First-principles data

| Compound | Space group | Case | Functional | Remark | Result | observed |
|---|---|---|---|---|---|---|
| Sb2Te2Se3 | C2/m | - | SevenNet-l3i5+D3(BJ) (machine-learned potential) | doubtful: it relaxed to a cell whose proportions differ from the given one's by over 8% | E_f -0.06 eV per atom | - |
| TaRuCo2 | I4/mmm | (100) surface, 7.4 Å film | PBEsol | - | surface formation energy 3.22 J m⁻² | - |
| CeGa2 | P6/mmm | - | HSE06 | - | magnetic moment 0.34 μ_B/atom | saturation moment per atom 0.4667 μB |
| PtCu | I4₁/amd | - | HSE06 | doubtful: it includes the strain energy of another functional's geometry | E_f -0.14 eV per atom | - |
| MnRhCoZn | F-43m | (110) surface, 8.2 Å film | r2SCAN | - | average DOS within approximately ±0.2 eV of the Fermi level 0.597 states/eV per atom; spin polarization near the Fermi level -30.62 %; highest spin magnetic moment among all atomic sites 4.106 μB | - |
| Ba2RuAlO6 | Fm-3m | neutral O vacancy, 30-atom cell | r2SCAN | not the ground state; doubtful: two programs disagree under PBEsol | net magnetic moment of the simulation cell (spin only) 9 μB; highest spin magnetic moment among all atomic sites 2.389 μB | - |
| Heusler MnCo2Si | Fm-3m | - | LDA | - | average DOS within approximately ±0.4 eV of the Fermi level 0.526 states/eV per atom; spin polarization near the Fermi level 21.28 %; highest spin magnetic moment among all atomic sites 2.869 μB | ordered moment 3.57 μB (Heusler, for Mn) |
| YbCoIn₅ | P4/mmm | point defect V_In[0] (11-fold site), 28-atom cell, from the pure elements | HSE06 | doubtful: it includes the strain energy of another functional's geometry | ΔE_f 1.32 eV | - |
| Ga₄TeSeS₂ | Pm | 2D form, 3 layers | HISS | doubtful | ionization energy 5.62 eV | - |
| Sr6Ga5N | R-3c | neutral Sr vacancy, 24-atom cell | LDA | - | average DOS within approximately ±0.4 eV of the Fermi level 0.381 states/eV per atom | - |
| wolframite-type MgMoO4 | P2/c | (001) surface, 7.3 Å film | PBEsol | - | E_vac − E_CBM 4.57 eV | - |
| antimony trisulfide (Sb₂S₃) | P1̄ | point defect Ge_Sb (site 3 of 4), 1 in 16 | r²SCAN+rVV10 | doubtful: it includes the strain energy of another functional's geometry | substitutional energy 1.00 eV | - |
| Sc₆Al₂O | Fm3̄m | point defect C_O, 1 in 4 | r2SCAN | - | substitutional energy 4.22 eV | - |
| VSn2Se6 | P-31m | sheet, 1 layer | LDA | - | work function 5.97 eV | - |
| (110) TiNb₂V surface | F4̄3m | 4.5 Å film | PBEsol+DMFT | - | largest screened d-shell local moment in the paramagnetic phase 1.116 μB; largest instantaneous d-shell magnetic moment 2.223 μB; quasiparticle mass enhancement 1/Z 1.552 | - |
| (010) Cu₂SiTe₃ surface | Cc | 18.7 Å film | mBEEF | doubtful | work function 5.10 eV | - |
| Mg₂Ir₃Zn₃ | Amm2 | point defect Nᵢ[0], 24-atom cell, from the pure elements | HSE06 | doubtful: it includes the strain energy of another functional's geometry | ΔE_f 1.16 eV | - |
| molybdenum dioxide (MoO₂) | - | film with its surfaces parallel to the (110) planes, about 10 Å thick, with S for the outermost O | PBEsol | - | work function 5.00 eV | - |
| YAsTe | P4/nmm | neutral Te vacancy, 48-atom cell | HISS | - | average DOS within approximately ±0.4 eV of the Fermi level 0.129 states/eV per atom | - |
| Fe₂Ni₁₂AlGa | I4/mmm | - | r2SCAN | doubtful: it includes the strain energy of another functional's geometry | E_f -0.24 eV per atom | - |
| ScS | P63/mmc | (11-20) surface, 9.0 Å film | BEEF-vdW | - | average DOS within approximately ±0.4 eV of the Fermi level 0.708 states/eV per atom | - |
| Ti₂ZnSb₃ | P4̄m2 | point defect Au_Zn, 1 in 4 | r2SCAN | - | substitutional energy 0.07 eV | - |
| Mo₂SSeTe₂ | C2/m | 2D form, 1 layer | G0W0+BSE | - | ground-state direct-exciton binding energy 0.479 eV; lowest optically allowed excitonic transition energy 1.808 eV | - |
| Mg₄Ag₃Sn | R3̄m | point defect Mg_Sn[0], 32-atom cell | HSE06 | - | average DOS within approximately ±0.4 eV of the Fermi level 0.247 states/eV per atom | - |